At the WC level, Sr2Al3InS8 (Pm) (remark: doubtful: it includes the strain energy of another functional's geometry) shows an E_mix (ref. SrIn2S4 and SrAl2S4, both Cccm) of 8.584 meV atom⁻¹.

At the LDA level, Si2CO2 (I-4m2) shows an average volume per atom of 10.3 Å³/atom.

In the lab, bulk ZnGeN2 (Pna21) shows a band gap of 3.42 eV (powder). According to LDA, the (11-20) surface of ZnGeN2 (R3m) (9.7 Å film) has a theoretical E_g of 0.29 eV.

Experimentally, Nb2O5 (amorphous) has a band gap of 3.4 eV. According to PBEsol, niobia (Nb2O5) (Pmmn) has a theoretical E_g of 2.13 eV.

According to r2SCAN, Hf5AlN8 (I-4m2) (far pair) has a theoretical largest energy gap near the Fermi level of 1.521 eV and a theoretical HOMO-LUMO energy gap ΔE_HL of 0.000 eV.

At the r2SCAN level, a neutral Ga vacancy (site 2 of 4) in InGa4AlP6 (P3m1) (36-atom cell, from the pure elements) shows an energy of formation of 4.75 eV.

According to PBE, the (010) surface of HfTiO4 (Pc) (14.7 Å film) has an IP of 7.31 eV.

At the PBE level, Cs2NaTaS4 (Fddd) shows an electron effective mass m* of 1.41 m₀.

According to SevenNet-l3i5+D3(BJ) (machine-learned potential), a neutral Mg vacancy (site 1 of 2) in Mg4Ta2Se9 (P-3c1) (30-atom cell, from the pure elements) has an energy of formation of 3.05 eV.

At the SevenNet-0 (machine-learned potential) level, W2GeSi3 (Cmmm) shows a lowest zone-center optical phonon frequency (negative if imaginary) of 56.81 cm-1.

According to rVV10, GeAlAsSe (P4/mmm) has a density of states N(E) averaged over approximately E_F ± 0.2 eV of 0.245 states/eV per atom.

According to r2SCAN, Ta4Nb2O15 (Cm) has a directionally averaged hole effective mass (harmonic mean) of 2.013 m₀ and an E_mix (ref. Ta2O5 and Nb2O5, both Cm) of 2.784 meV atom⁻¹.

As measured, Nb (Im-3m) has a mean surface energy of 2.1 J/m² (high temperature, printed temperature unit doubtful). According to PBEsol, the (311) surface of Nb (Im-3m) (4.0 Å film) has an E_surf of 2.67 J/m^2.

According to PBEsol, the (110) surface of tungsten monophosphide (WP) (I4_1md) (3.4 Å film) has a workfunction of 4.57 eV.

At the LDA level, a (100) surface slab of vanadium(IV) oxide (VO2) (about 11 Å thick, with S for the outermost O) shows a density of states N(E) averaged over approximately E_F ± 0.2 eV of 0.666 states/eV per atom and a spin polarization around the Fermi energy of 14.67 %.

According to rev-vdW-DF2, V substituting for W in WMoO6 (Pm) (1 in 4) has a substitution energy of 1.43 eV.

Measurements on ZnO (F-43m) find a = 4.463 Å (zinc blende). Measurements on ZnO (P63mc) find a density of 5.67 g/cm³ (298 K). According to PBEsol, ZnO (F-43m) has an a of 4.559 angstrom, a D_calc of 5.704 g/cm³, a mean nearest-neighbor separation of 1.974 angstrom and a mean interatomic distance between zinc and its 4 nearest neighbouring atoms of 1.974 angstrom.

At the r2SCAN level, PbGe (F-43m) shows a density of states N(E) averaged over approximately E_F ± 0.4 eV of 0.154 states/eV per atom.

According to r2SCAN, the (010) surface of Rb4PdPtC4 (C2/m) (10.7 Å film) (remark: doubtful: it includes the strain energy of another functional's geometry) has an E_surf of 0.36 J/m^2.

According to r2SCAN, ScLaBiAlO6 (R3) (remark: doubtful: it includes the strain energy of another functional's geometry) has an E_mix (ref. ScBi2AlO6 and ScLa2AlO6, both R3) of 9.948 meV atom⁻¹.

At the LDA level, the neutral Li interstitial in alpha-gallia (R-3c) (40-atom cell) shows a largest atomic shift in the host crystal of 0.275 angstrom.

At the PBE level, the (311) surface of α-Sn (Fd-3m) (12.0 Å film, hydrogen-capped) shows an IP of 4.77 eV.

According to PBE, K3B2TaNb2O12 (Amm2) has an electron effective mass m* of 0.58 m₀.

According to PET-OMat-S+D3(BJ) (machine-learned potential), the (11-20) surface of ordered ZnS0.4Te0.6 (R3m) (4.1 Å film) has an E_surf of 0.36 J/m^2.

As measured, LiAlO2 (P41212) has a formation enthalpy of -1190 kJ/mol, or -3.08 eV/atom (298 K, Kubaschewski's thermochemical tables). At the TPSS level, α-lithium metaaluminate (R-3m) (remark: doubtful: it includes the strain energy of another functional's geometry) shows a ΔE_f of -2.83 eV per atom.

At the PBE level, ordered GaP0.25As0.5Sb0.25 (Cm) (remark: doubtful: it includes the strain energy of another functional's geometry) shows a ΔE_f of -0.27 eV per atom.

According to r2SCAN, TiSiC2 (P3m1) has a theoretical largest energy gap near the Fermi level of 1.209 eV and a theoretical HOMO-LUMO energy gap ΔE_HL of 1.209 eV.

At the r2SCAN level, the (101) surface of copper(II) oxide (CuO) (P4_2/mmc) (10.1 Å film) shows a density of states N(E) averaged over approximately E_F ± 0.2 eV of 0.573 states/eV per atom.

At the PBEsol level, the (001) surface of platinum (Pt) (Fm-3m) (21.8 Å film) shows a density of states N(E) averaged over approximately E_F ± 0.2 eV of 1.939 states/eV per atom.

According to LDA, the (100) surface of Ga3PAsSb (Imm2) (10.1 Å film) has a theoretical direct gap E_g,dir of 0.504 eV.

At the PBE level, the (110) surface of Fe2CoAg (Pmmm) (8.6 Å film) shows a mean nearest-neighbor separation of 2.475 angstrom, a height difference between the highest and lowest nuclei in the film of 6.998 angstrom and a shortest interatomic distance of 2.374 angstrom.

In experiments on FeB (Pnma), the volume is 8.23 Å³/atom (300 K, diffraction). According to PBEsol, B27 iron monoboride has an average volume per atom of 7.8 Å³/atom.